Calculated properties

## calcite (calcium carbonate)
r2SCAN+D3(BJ)-ATM results
remark: without LO-TO splitting
maximum zone-center phonon frequency (no LO-TO splitting): 1447 1/cm
experimental value: CaCO3 (calcite, R-3c): highest zone-centre phonon 1440 cm⁻¹ (powder, film, micro-Raman)